DFT results

formula, space group, case, method, remark, result, experiment
Al2PN, P-4m2, -, DFT (PBEsol), -, polycrystalline shear modulus in the Voigt-Reuss-Hill approximation 57.73 GPa; VRH Young's modulus 149.1 GPa; elastic stiffness constant C11 191.4 GPa; elastic stiffness constant C12 70.31 GPa; elastic stiffness constant C13 97.34 GPa; elastic stiffness constant C33 157.0 GPa, -
ordered InSe0.5S0.5, R3m, -, GW (G0W0@PBEsol), -, calculated min. direct gap 1.131 eV, -
Mg6Zn2PN, P4/mmm, -, PET-OMat-S (machine-learned potential), -, bulk modulus K 50 GPa, -
ordered Sn0.25Ge0.75O2, Immm, -, DFT (PBEsol), -, electron effective mass m* 0.21 mₑ, -
CdFeNiO4, Cmcm, -, PBE+U, -, largest local magnetic moment (spin contribution) 4.140 Bohr magnetons, -
cubic K3Bi, Fm-3m, uniaxially strained by +1% along [110], rev-vdW-DF2, without LO-TO splitting, highest optical phonon frequency at Γ 113 cm⁻¹, -
ZrNbFe4, F-43m, -, DFT (PBEsol), -, DOS near EF (about ±0.2 eV) 1.203 states/eV per atom; spin polarisation of the electronic states near the Fermi level -30.83 %; largest local magnetic moment (spin contribution) 1.631 Bohr magnetons, -
La6CdInC2, P4/mmm, -, DFT (PBEsol), -, lattice parameter a 5.165 Å; c 10.31 Å; ρ_calc 6.549 g/cc; average nearest-neighbor distance 2.793 Å, -
Pt3Zn3Ge2, R3m, -, PW91, doubtful: it includes the strain energy of another functional's geometry, E_f -0.21 eV atom⁻¹, -
cuprite Cu2O, -, -, r2SCAN meta-GGA, -, calculated min. direct gap 0.771 eV, band gap = 2.06 eV (cuprite)
SnPtS4, -, atomically thin sheet, DFT (PBEsol), -, harmonic mean of the directional hole effective masses 0.458 mₑ, -
K3ZnH5, I4/mcm, -0.75% biaxial strain in the (001) plane, DFT (PBEsol), -, strain perpendicular to the (001) plane 0.478 %, -
cubic SrTiO3, Pm-3m, "biaxially strained by +1.5% in the (001) plane, cell otherwise fixed", DFT (PBEsol), doubtful, harmonic mean of the directional hole effective masses 1.159 mₑ, -
ordered W0.5Mo0.5Te2, P-6m2, -, rev-vdW-DF2, -, cell volume per atom 25.4 A^3/atom, -
monoclinic Ba2BiTaO6, -, (001) plane strained biaxially by +0.5%, DFT (PBEsol), -, lattice parameter a 10.45 Å; cell parameter along the b axis 6.039 Å; c 6.080 Å; ρ_calc 8.087 g/cc; average nearest-neighbor distance 2.160 Å; minimum first-shell distance around Bi 2.342 Å, -
In2Cu, P4/mmm, 20 GPa, PBE+D3(BJ), doubtful, mean Fermi speed 11.46 10⁵ m/s, -
Li4Cr5Sn3O16, Cm, -, PBE+U, -, largest local magnetic moment (spin contribution) 2.980 Bohr magnetons, -
Ga5As3Sb2, Cm, "-3.6% biaxial strain in the (001) plane, other dimensions held", DFT (PBE), -, calculated min. direct gap 0.549 eV, "GaAs0.6Sb0.4 (alloy, F-43m): band gap = 0.95 eV (298 K, E0 transition; flash-evaporated films and bulk samples, optical measurement)"
Gd3Au3As4, I-43d, -, PBE+U, -, magnetic moment 0.00 μB per atom, -
YSc2N3, Immm, -, DFT (PBEsol), -, bulk modulus K 194 GPa, -
Fe2PtPdNi8, Pm, uniaxially strained by -3% along [001], DFT (PBE), -, magnetic moment 0.95 μB per atom, -
GaP, R-3m, -, DFT-LDA, -, energy difference ΔE with respect to the zincblende phase 125.2 meV per atom, -
Pt, Fm-3m, -, GFN1-xTB (tight binding), -, cell volume per atom 17.3 A^3/atom, volume = 15.09 Å³/atom (diffraction)
NaCl-type CsH, -, -, DFT (PBEsol), doubtful; without LO-TO splitting, highest optical phonon frequency at Γ 402 cm⁻¹, -
ordered BaZr0.5Ti0.5O3, P4/mmm, (110) plane strained biaxially by -1%, r2SCAN meta-GGA, -, strain perpendicular to the (110) plane 0.633 %, -
FeP, Pnma, with the lattice vectors of FeAs, DFT (PBE), "doubtful: the average over energy may be far from the value at the Fermi level itself, and can even change the other way", DOS near EF (about ±0.4 eV) 0.567 states/eV per atom, -
TaNbCo4, F-43m, -, DFT (PBEsol), -, DOS near EF (about ±0.2 eV) 1.509 states/eV per atom; spin polarisation of the electronic states near the Fermi level -7.76 %; largest local magnetic moment (spin contribution) 0.192 Bohr magnetons, -
CoNi4Si10, R-3m, -, DFT (PBEsol), -, lattice parameter a 3.795 Å; c 46.45 Å; ρ_calc 4.941 g/cc; average nearest-neighbor distance 2.305 Å, -
Gd3RuAu5, R-3, -, PBE+U, -, E_f -0.55 eV atom⁻¹, -
PbCdSeTe, Amm2, at 8 GPa, DFT (PBE), -, DOS near EF (about ±0.2 eV) 0.133 states/eV per atom, -
Zr3GeO8, Amm2, -, DFT (PBE), doubtful: it includes the strain energy of another functional's geometry, E_f -2.95 eV atom⁻¹, -
1T-TaS2, -, -, r2SCAN+rVV10, without LO-TO splitting, highest optical phonon frequency at Γ 380 cm⁻¹, "TaS2 (2H, P63/mmc): highest zone-centre phonon = 400 cm⁻¹ (Raman spectroscopy)"